Calculated properties

compound; symmetry; case; lab value; functional; calculated band gap Eg [eV]
In5GaTe6; -; nanosheet; -; PBE+rVV10L; 1.58
ditantalum pentoxide (Ta2O5); -; thin film exposing the (010) face, slab thickness of about 13 Å; -; PBEsol; 0.89
Zn2STe(11-20) surface; R3m; slab thickness = 8.1 Å; bulk ZnS0.5Te0.5 (alloy): band gap 2.36 eV; HSE06@PBE; 2.75
Ga8Se5S3; -; nanosheet; -; HSE03; 2.62
Ga3PAsSb(010) surface; Cm; slab thickness = 8.2 Å; -; r²SCAN+D3(BJ); 1.25
GaAl2P3; P3m1; (11-20) surface, 3.9 Å film; -; PBE; 2.14
SnGeS4; I4_1/a; nanosheet, 1 layer thick; -; HSE06@PBE; 2.41
GaScO3; R-3; -; -; PBEsol; 4.33
CdZnSe2(11-20) surface; R3m; slab thickness = 4.1 Å; bulk CdZnSe2 (alloy, F-43m): band gap 2.1 eV (experimental value quoted from Adachi's 2009 compilation); HSE06@PBE; 3.01
4H-SnS2; P63mc; sheet, 4 layers; bulk SnS2 (4-layer polytype, P63mc): band gap 2.22 eV (optical absorption); LDA; 1.07
gallium monosulfide (GaS); R3m; nanosheet, layer count 2; GaS (3-layer polytype, R3m): band gap 2.53 eV (nanostructure, optical); LDA; 1.95
TiCo2Al(110) surface; P4/mmm; slab thickness = 4.1 Å; -; vdW-DF-cx; 0.00
Bi2Sb2S3Te3; Cm; -; -; HSE06; 0.39
MgCdCl4; -; nanosheet; -; HSE06@PBE; 5.68
CdHgSSe(11-20) surface; R3m; slab thickness = 8.5 Å; -; HSE03; 1.69
C2Si; P3m1; -; -; LDA; 1.49
LiBiCl2Br2; Cmmm; -; -; PBE0@PBE; 4.19
wurtzite AlN; P63mc; (11-20) surface, 9.4 Å film; bulk AlN (wurtzite, P63mc): band gap 6.1 eV (0 K); HSE06@PBE; 4.23
TiO2; -; (001) film, about 9 Å thick; -; HSE06; 4.17
cubic disilver oxide(111) surface; Pn-3m; slab thickness = 10.9 Å; bulk Ag2O (Pn-3m): band gap 1.2 eV (approximate value); r2SCAN; 0.57
rhombohedral Bi; R-3m; -; smallest direct gap 0.01 eV (semimetal, gap at L point, approximate); AM05; 0.00
RuPdGe2(010) surface; Pmn2_1; slab thickness = 5.8 Å; -; HSE03; 0.00
EuSrAsI; R3m; -; -; HSE06; 1.03
stage-1 LiC6(10-10) surface; -; slab thickness = 11.2 Å; bulk LiC6 (P6/mmm): band gap 0 eV (a metal, no gap); PBE+D3(BJ); 0.00